DFT results

We ran HSE06 on a neutral Rh interstitial in La3Rh2Pt7 (C2/m) (36-atom cell, from the pure elements) (remark: doubtful: it includes the strain energy of another functional's geometry) and found that its E_f is 1.74 eV.
When the (001) facet of NiCo₄ (C2/m) (10.5 Å film) is calculated with PBEsol+SOC, the magnetic moment is 1.48 Bohr magnetons per atom.
We ran PET-MAD-S 1.6 (machine-learned potential) on HgCd₅Mg₄Te₁₀ (C222) and found that its incompressibility is 37 GPa.
We ran r2SCAN+D3(BJ) on YSi3 (I4/mmm) and found that its electronic DOS in a window of about ±0.4 eV centered on the Fermi energy is 0.343 states/eV per atom.
When the (010) facet of Y₆AsSe₅ (C2/m) (18.1 Å film) is calculated with HSE12s, the calculated bandgap energy is 0.00 eV.
When auricupride (Cu₃Au) is calculated with r2SCAN+SOC, the electronic DOS in a window of about ±0.4 eV centered on the Fermi energy is 0.272 states/eV per atom.
We ran PBEsol on Al₂BP₂As (P3m1) and found that its lowest zone-centre optic mode frequency (negative when imaginary) is 86.32 cm-1.
We ran HSE06 on phosphorus incorporated on the nitrogen sublattice (P_N) (site 3 of 3) in cation-ordered wurtzite WZn₃N₄ (12.5% P) and found that its calculated maximum gap around the Fermi energy is 2.780 eV and its calculated gap between the highest occupied and lowest unoccupied levels is 2.780 eV. When undoped WZn3N4 (Pmn21) is measured, the band gap is 4.0 eV (powder, diffuse reflectance).
We ran r2SCAN+SOC on a neutral Au-on-Pd antisite in Pd2Au3In3 (P31m) (24-atom cell) and found that its electronic DOS in a window of about ±0.4 eV centered on the Fermi energy is 0.241 states/eV per atom.
When a neutral Fe vacancy in RbFeSe2 (C2/c) (32-atom cell) is calculated with PBEsol, the net magnetic moment of the simulation cell (spin only) is 2 μ_B and the maximum local spin moment is 2.761 μ_B.
When the (112̄0) facet of CoFe₇ (P6̄m2) (4.9 Å film) is calculated with HSE06 (remark: doubtful), the electronic DOS in a window of about ±0.2 eV centered on the Fermi energy is 0.468 states/eV per atom.
We ran HSE06 on antimony incorporated on the bismuth sublattice (Sb_Bi) in BiAuPd₂ (Fm3̄m) (1 in 8) and found that its substitution energy is -0.37 eV.
When RuFeK₂O₆ (R3m) is calculated with r2SCAN, the electronic DOS in a window of about ±0.4 eV centered on the Fermi energy is 0.203 states/eV per atom, the spin polarization ratio near the Fermi energy is 8.00 % and the maximum local spin moment is 1.707 μ_B.
We ran PBEsol+DMFT on phosphorus incorporated on the oxygen sublattice (P_O) in K₂H₂MnOF₅ (P2₁/m) (1 in 4) (remark: not the ground state) and found that its largest long-lived d-shell local moment in the paramagnetic state is 3.920 μ_B and its largest instantaneous d-shell magnetic moment is 3.965 μ_B.
We ran HSE06 on Ba₅Se₄Te (Immm) and found that its calculated bandgap energy is 2.60 eV.
We ran PBEsol on the (110) surface of Ba9Ga4 (I4/m) (9.4 Å film) and found that its surface energy per unit area is 0.57 J/m².
When magnesium incorporated on the barium sublattice (Mg_Ba) (site 2 of 3) in 6H-Ta₂Ba₄O₉ (P6₃/m) (1 in 8) is calculated with HSE06, the calculated maximum gap around the Fermi energy is 5.418 eV and the calculated gap between the highest occupied and lowest unoccupied levels is 5.418 eV.
When zirconium incorporated on the molybdenum sublattice (Zr_Mo) in wolframite-type MoMgO₄ (25% Zr) is calculated with HSE06, the calculated maximum gap around the Fermi energy is 1.980 eV, the calculated gap between the highest occupied and lowest unoccupied levels is 1.980 eV, the net magnetic moment of the simulation cell (spin only) is 2 μ_B and the maximum local spin moment is 0.813 μ_B. Experiment gives undoped MoMgO4 (C2/m) a band gap of 4.97 eV (single crystal, optical absorption edge).
We ran r2SCAN on Cu₂LaO₄ (I4₁/a) (remark: doubtful: the cells may differ in a second way, such as a distortion that only some of them made, so their differences needn't come from the stated change) and found that its electronic DOS in a window of about ±0.4 eV centered on the Fermi energy is 0.215 states/eV per atom, its spin polarization ratio near the Fermi energy is 79.74 % and its maximum local spin moment is 0.343 μ_B.
We ran r2SCAN on the (0001) surface of Rh2Pt (P-3m1) (13.2 Å film) and found that its surface energy per unit area is 2.50 J/m².
When zinc incorporated on the copper sublattice (Zn_Cu) in Cu₂GeS₂Se (Imm2) (1 in 10) is calculated with r2SCAN, the substitution energy is -0.23 eV.
When the neutral phosphorus vacancy (V_P) (5-fold site) in ZnIr₄Ca₂P₃ (P4̄m2) (30-atom cell) is calculated with r2SCAN, the average outward relaxation of the first-neighbor shell around the defect is 0.172 Å and the largest host-atom relaxation distance is 0.670 Å.
We ran OFR2 on palladium incorporated on the niobium sublattice (Pd_Nb) in hexagonal NbB₂ (1 in 8) (remark: doubtful: it includes the strain energy of another functional's geometry) and found that its substitution energy is 3.21 eV.
When a neutral selenium-on-indium antisite (Se_In) (5-fold site) in In₃Se₂ (Fdd2) (30-atom cell, In-rich) is calculated with r2SCAN, the E_f is 0.69 eV.
When NiPdPtFe (I4̄m2) is calculated with BEEF-vdW, the magnetic moment is 1.07 Bohr magnetons per atom.
When the (110) facet of Rh₂HfLa (P4/mmm) (4.6 Å film) is calculated with HSEsol, the electron work function is 3.27 eV.
When the (001) facet of Pt₃Si (Pnma) (13.8 Å film) is calculated with PBEsol, the surface energy per unit area is 2.02 J/m².
When a neutral nitrogen interstitial (Nᵢ) in SnRh₅YP₂ (P4/mmm) (36-atom cell, from the pure elements) is calculated with r2SCAN+rVV10 (remark: doubtful: it includes the strain energy of another functional's geometry), the E_f is 0.35 eV.
We ran PBEsol on manganese incorporated on the silicon sublattice (Mn_Si) (site 1 of 3) in SiGe (P6₃mc) (1 in 18) (remark: doubtful: the moment doesn't fit the electron count, so bands are partly filled on this k-mesh) and found that its net magnetic moment of the simulation cell (spin only) is 3.444 μ_B and its maximum local spin moment is 3.042 μ_B.
We ran r2SCAN+rVV10 on Pd₆MnCr (P4/mmm) and found that its electronic DOS in a window of about ±0.4 eV centered on the Fermi energy is 1.064 states/eV per atom, its spin polarization ratio near the Fermi energy is 22.42 % and its maximum local spin moment is 4.283 μ_B.
When Hg₃MgSeTe₃ (R3m) is calculated with r2SCAN, the unit-cell parameter a is 4.572 Å, the lattice parameter c is 44.49 Å, the volumetric mass density is 6.729 g/cm³, the average nearest-neighbor distance ⟨d_NN⟩ is 2.765 Å and the minimum interatomic distance is 2.675 Å.
When ZrScMg (I4mm) is calculated with r2SCAN, the volume is 23.4 Å³ per atom.